DFT results

At the GW (G0W0 from PBE) level, rock-salt strontium telluride in Fm-3m, no. 225 shows a calculated smallest direct gap of 3.670 eV. As measured, it has a smallest direct gap of 3.6 eV (optical spectroscopy).
According to HSE06@PBE, InAl2As3 in P3m1, no. 156 has a calculated smallest direct gap of 1.577 eV.